First-principles data

Within LDA, rock-salt scandium phosphide [Fm-3m] is found to have an atomic volume of 18 A^3/atom. As measured, ScP (Fm-3m) has a volume of 18.74 Å³/atom (diffraction).